First-principles data

Cd2As3P (space group C2) by r2SCAN → theoretical density 5.396 g/cm³, mean nearest-neighbour (NN) spacing 2.444 Å, cell parameter a 9.079 Å, unit cell dimension b 8.107 Å, cell length c 4.655 Å, conventional unit-cell parameter β 120.3 °
Cu2Lu2STe3 (space group No. 5) by r2SCAN → theoretical density 7.426 g/cm³, mean nearest-neighbour (NN) spacing 2.498 Å, cell parameter a 13.99 Å, unit cell dimension b 4.524 Å, cell length c 6.581 Å, conventional unit-cell parameter β 106.7 °
K3PS3 (space group No. 160) by HSE06 → theoretical density 2.054 g/cm³, mean nearest-neighbour (NN) spacing 2.573 Å, cell parameter a 10.43 Å, cell length c 6.290 Å, average distance from the K site to its 14 nearest neighbors 3.677 Å
TiPtSi (space group F-43m), +1% biaxial strain in the (110) plane by r2SCAN → theoretical density 8.796 g/cm³, mean nearest-neighbour (NN) spacing 2.543 Å, shortest Ti nearest-neighbour distance 2.545 Å, largest Ti–ligand distance in the first coordination shell 2.559 Å, strain along the (110) plane normal -0.816 %
KAg2Cl3 (space group Immm) by r2SCAN → theoretical density 3.938 g/cm³, mean nearest-neighbour (NN) spacing 2.731 Å, cell parameter a 3.997 Å, unit cell dimension b 5.482 Å, cell length c 13.90 Å, average distance from the K site to its 8 nearest neighbors 3.322 Å
TlNaAg2Se2 (space group No. 164) by HSE06 → theoretical density 6.661 g/cm³, mean nearest-neighbour (NN) spacing 2.856 Å, cell parameter a 4.525 Å, cell length c 8.449 Å, average distance from the Tl site to its 12 nearest neighbors 3.476 Å
Mg3Cu2In (space group No. 123) by r2SCAN → theoretical density 4.947 g/cm³, mean nearest-neighbour (NN) spacing 2.779 Å, cell parameter a 3.142 Å, cell length c 10.71 Å, average distance from the Cu site to its 13 nearest neighbors 2.867 Å
LiCaBN2 (space group No. 119) by PBEsol → theoretical density 1.790 g/cm³, mean nearest-neighbour (NN) spacing 1.724 Å, cell parameter a 4.229 Å, cell length c 8.905 Å, average distance from the Li site to its 4 nearest neighbors 2.290 Å
Cd3HgSb4AsP3 (space group Cm) by r2SCAN → theoretical density 6.823 g/cm³, mean nearest-neighbour (NN) spacing 2.739 Å, cell parameter a 12.36 Å, unit cell dimension b 7.627 Å, cell length c 7.231 Å, conventional unit-cell parameter β 121.6 °
In3PAsSb (space group No. 8) by r2SCAN → theoretical density 5.355 g/cm³, mean nearest-neighbour (NN) spacing 2.622 Å, cell parameter a 14.51 Å, unit cell dimension b 4.373 Å, cell length c 6.182 Å, conventional unit-cell parameter β 115.2 °
MoPt2Ni (space group P4/mmm) by r2SCAN → theoretical density 16.10 g/cm³, mean nearest-neighbour (NN) spacing 2.672 Å, cell parameter a 2.715 Å, cell length c 7.623 Å, average distance from the Ni site to its 12 nearest neighbors 2.677 Å
Rb2YBiTe4 (space group No. 10) by r2SCAN → theoretical density 5.284 g/cm³, mean nearest-neighbour (NN) spacing 3.262 Å, cell parameter a 7.940 Å, unit cell dimension b 4.559 Å, cell length c 8.895 Å, conventional unit-cell parameter β 107.1 °
Al5PAs3Sb (space group No. 160) by r2SCAN → theoretical density 3.602 g/cm³, mean nearest-neighbour (NN) spacing 2.454 Å, cell parameter a 4.055 Å, cell length c 49.77 Å, average distance from the Al site to its 4 nearest neighbors 2.487 Å
La6LuScO2 (space group No. 225), (001) in-plane biaxial strain of -1% by r2SCAN → theoretical density 6.685 g/cm³, mean nearest-neighbour (NN) spacing 2.768 Å, shortest Lu nearest-neighbour distance 3.602 Å, largest Lu–ligand distance in the first coordination shell 3.638 Å, strain along the (001) plane normal 0.917 %
HfTaSi (space group No. 46) by r2SCAN → theoretical density 12.52 g/cm³, mean nearest-neighbour (NN) spacing 2.651 Å, cell parameter a 5.129 Å, unit cell dimension b 6.336 Å, cell length c 6.325 Å, average distance from the Ta site to its 15 nearest neighbors 3.083 Å
TaAl (space group No. 11) by r2SCAN → theoretical density 10.42 g/cm³, mean nearest-neighbour (NN) spacing 2.698 Å, cell parameter a 2.888 Å, unit cell dimension b 4.503 Å, cell length c 5.145 Å, conventional unit-cell parameter β 97.80 °
MgAg2SnS4 (space group I-42m) by r2SCAN → theoretical density 4.231 g/cm³, mean nearest-neighbour (NN) spacing 2.458 Å, cell parameter a 5.656 Å, cell length c 11.95 Å, average distance from the Sn site to its 4 nearest neighbors 2.419 Å
BeHgZn2S4 (space group R3m) by HSE06 → theoretical density 4.895 g/cm³, mean nearest-neighbour (NN) spacing 2.279 Å, cell parameter a 3.804 Å, cell length c 38.05 Å, average distance from the Be site to its 4 nearest neighbors 2.229 Å
Gd2N (space group No. 166) by PBEsol → theoretical density 8.641 g/cm³, mean nearest-neighbour (NN) spacing 2.410 Å, cell parameter a 3.482 Å, cell length c 18.04 Å, average distance from the Gd site to its 3 nearest neighbors 2.410 Å
Mg2ZnTe3 (space group No. 164) by r2SCAN → theoretical density 5.412 g/cm³, mean nearest-neighbour (NN) spacing 2.924 Å, cell parameter a 4.152 Å, cell length c 10.21 Å, average distance from the Te site to its 6 nearest neighbors 2.940 Å
TlCu4S3 (space group No. 123) by PBEsol → theoretical density 6.880 g/cm³, mean nearest-neighbour (NN) spacing 2.422 Å, cell parameter a 3.795 Å, cell length c 9.298 Å, average distance from the Tl site to its 20 nearest neighbors 3.550 Å; vs measured: a = 3.894 Å (300 K, powder X-ray diffraction)
Mg6Zr2NbPb3 (space group C2/m) by r2SCAN → theoretical density 6.729 g/cm³, mean nearest-neighbour (NN) spacing 3.073 Å, cell parameter a 10.88 Å, unit cell dimension b 6.186 Å, cell length c 7.647 Å, conventional unit-cell parameter β 91.22 °
TaNi6Cu (space group No. 187) by r2SCAN → theoretical density 10.90 g/cm³, mean nearest-neighbour (NN) spacing 2.484 Å, cell parameter a 5.082 Å, cell length c 4.065 Å, average distance from the Cu site to its 12 nearest neighbors 2.523 Å
Zr3CoZn2 (space group No. 123) by r2SCAN (remark: not the ground state; doubtful) → theoretical density 7.340 g/cm³, mean nearest-neighbour (NN) spacing 2.814 Å, cell parameter a 3.264 Å, cell length c 9.840 Å, average distance from the Co site to its 8 nearest neighbors 2.762 Å
delafossite copper aluminum dioxide (space group No. 166) by r2SCAN → theoretical density 5.140 g/cm³, mean nearest-neighbour (NN) spacing 1.872 Å, cell parameter a 2.845 Å, cell length c 16.94 Å, average distance from the Cu site to its 2 nearest neighbors 1.861 Å; vs measured: density 5.104 g/cm³ (rhombohedral, X-ray), a = 2.858, c = 16.958 Å (delafossite)
Lu2AgP2O (space group No. 12) by r2SCAN → theoretical density 8.375 g/cm³, mean nearest-neighbour (NN) spacing 2.296 Å, cell parameter a 14.61 Å, unit cell dimension b 3.975 Å, cell length c 10.16 Å, conventional unit-cell parameter β 133.9 °
TiMoAgAl (space group No. 47) by r2SCAN → theoretical density 7.399 g/cm³, mean nearest-neighbour (NN) spacing 2.664 Å, cell parameter a 3.372 Å, unit cell dimension b 4.126 Å, cell length c 4.496 Å, average distance from the Ag site to its 12 nearest neighbors 2.842 Å
chalcopyrite lithium gallium diselenide by r2SCAN → theoretical density 4.173 g/cm³, mean nearest-neighbour (NN) spacing 2.447 Å, cell parameter a 5.872 Å, cell length c 10.83 Å, average distance from the Ga site to its 4 nearest neighbors 2.414 Å; vs measured: a = 5.861, c = 10.728 Å (powder X-ray diffraction); LiGaSe2 (Pna21): density 4.24 g/cm³ (single crystal, calculated from X-ray cell)
LaHfPt2Ge2 (space group P-3m1) by PBEsol → theoretical density 12.11 g/cm³, mean nearest-neighbour (NN) spacing 2.691 Å, cell parameter a 4.353 Å, cell length c 7.130 Å, average distance from the Hf site to its 12 nearest neighbors 2.901 Å
Ag3Zn2Al (space group No. 65) by r2SCAN → theoretical density 8.512 g/cm³, mean nearest-neighbour (NN) spacing 2.722 Å, d_avg (Ag site to first-shell neighbours) 2.814 Å
Ba2CuAgCd2S5 (space group Cm) by HSE06 → theoretical density 5.209 g/cm³, mean nearest-neighbour (NN) spacing 2.595 Å, cell parameter a 14.56 Å, unit cell dimension b 4.182 Å, cell length c 9.596 Å, conventional unit-cell parameter β 114.9 °
CrNiAuPd (space group Pmmm) by PBEsol → theoretical density 12.49 g/cm³, mean nearest-neighbour (NN) spacing 2.658 Å, mean nearest-neighbour (NN) distance of gold for a coordination number of 12 2.690 Å, mean nearest-neighbour (NN) distance of nickel for a coordination number of 12 2.690 Å